Calculated properties

K2TaNbO6 (Pmm2) (+1.2% shear strain between [001] and [100]) was studied in PBE (remark: doubtful: the cells may differ in a second way, such as a distortion that only some of them made, so their differences needn't come from the stated change), where its electron effective mass equals 0.47 m_0. GeO6Si2 (C2, no. 5) was studied in rVV10, where its mean atomic volume equals 13.0 Å^3/atom. Within PBEsol, alpha-O8P2Sr3 (R-3m, no. 166) is found to have a calculated Eg of 5.59 eV. niobium(IV) oxide (NbO2) (I4_1/amd, no. 141) (-1.5% biaxial strain in the (001) plane) was studied in PBE+D3(BJ)-ATM, where its density of states N(E) averaged over approximately EF ± 0.2 eV equals 0.225 states/eV per atom, its E(ε) − E(0) equals 12.17 meV per atom and its average of the two in-plane principal stresses (tension taken as positive) equals -11.60 GPa. ferroelectric orthorhombic hafnium(IV) oxide was studied in PBE, where its energy relative to the P21/c phase equals 26.61 meV per atom. GePbSi4 (P3m1, no. 156) was studied in r2SCAN (remark: doubtful), where its density of states N(E) averaged over approximately EF ± 0.2 eV equals 0.070 states/eV per atom. diniobium pentoxide (Nb2O5) (P2/m, no. 10) was studied in r²SCAN+rVV10, where its energy relative to the Cmmm phase equals -0.20 meV per atom. AgMo (Cmmm, no. 65) (+1.6% biaxial strain in the (001) plane) was studied in PBEsol, where its unit-cell edge length a equals 3.780 Å, its b lattice parameter equals 3.804 Å, its cell length c equals 4.428 Å, its ρ equals 10.63 g/cm3, its mean distance to the closest neighbouring atom equals 2.681 Å and its shortest Ag–neighbor distance in the first coordination shell equals 2.681 Å. InB4N4P (R3m) was studied in PET-OMat-S (machine-learned potential), where its G_Hill equals 43.21 GPa, its Hill-averaged Young's modulus equals 121.1 GPa, its C11 equals 403.4 GPa, its C12 equals 105.2 GPa, its C13 equals 150.9 GPa and its C33 equals 251.8 GPa. Within PBEsol, Ge5Pb (P2_1, no. 4) (+2% biaxial strain in the (001) plane, other dimensions held) is found to have a calculated Eg of 0.00 eV. Within PBEsol, GeSeTh (I4/mmm, no. 139) (-2.4% uniaxial strain along [100]) is found to have a density of states N(E) averaged over approximately EF ± 0.2 eV of 0.190 states/eV per atom, an E(ε) − E(0) of 5.325 meV per atom and an applied uniaxial stress (σ > 0 for tension) of -3.119 GPa. Co3Ge2 (P-6m2, no. 187) (+0.75% uniaxial strain along [0001]) was studied in CHGNet 0.3.0 (machine-learned potential), where its E(ε) − E(0) equals 0.399 meV per atom and its applied uniaxial stress (σ > 0 for tension) equals 1.345 GPa. 1T-SnSe2 (P-3m1) (-3% biaxial strain in the (0001) plane) was studied in PBEsol0, where its calculated Eg equals 1.56 eV. Experimentally, SnSe2 (P-3m1) has a band gap of 1.0 eV (n-type). Within PBEsol+D3, Cu2SbBr (P3m1) (remark: doubtful: it includes the strain energy of another functional's geometry) is found to have a formation energy per atom of 0.04 eV per atom. In3Al5N8 (P3m1) (+4.5% uniaxial strain along [0001]) was studied in PBE+D3, where its calculated Eg equals 0.21 eV. Sr2MnO4 (I4/mmm) (+2% uniaxial strain along [110]) was studied in PBEsol, where its mean atomic volume equals 12.7 Å^3/atom. In experiments on unstrained Sr2MnO4 (I4/mmm), the volume is 12.80 Å³/atom (diffraction). Within r²SCAN+D3(BJ), PbCaO2 (P-6m2) is found to have a hole conductivity effective mass (directional harmonic mean) of 0.837 m_0. Within PBE+rVV10L, ClMn2P (P-6m2, no. 187) (on the lattice of Mn2AsCl) is found to have a largest single-site spin moment (m_max) of 3.909 μ_B. Within PBE+D3(BJ), indium monoantimonide (InSb) (P4/nmm, no. 129) (remark: doubtful) is found to have a total density of states (TDOS) at EF of 0.314 states/eV per atom and an avg. Fermi velocity vF of 6.258 10⁵ m/s. Within SevenNet-l3i5 (machine-learned potential), NaCuO (I4/mmm) (-3% biaxial strain in the (100) plane) is found to have an E(ε) − E(0) of 6.504 meV per atom and an average of the two in-plane principal stresses (tension taken as positive) of -2.328 GPa. Within vdW-DF, Re3S3Se5W (Pm, no. 6) is found to have a density of states N(E) averaged over approximately EF ± 0.4 eV of 0.442 states/eV per atom. Within PBE+U, Al4Au4Gd2La (Immm, no. 71) is found to have a formation energy per atom of -0.68 eV per atom. Within PET-OMAD-S (machine-learned potential), Sb2Se (I4_1/amd, no. 141) is found to have a lowest optical phonon frequency at Γ (imaginary shown as negative) of 36.46 cm^-1. AlAs3Ga2 (Imm2, no. 44) (+0.8% biaxial strain in the (001) plane) was studied in PBEsol, where its lowest optical phonon frequency at Γ (imaginary shown as negative) equals 75.02 cm^-1.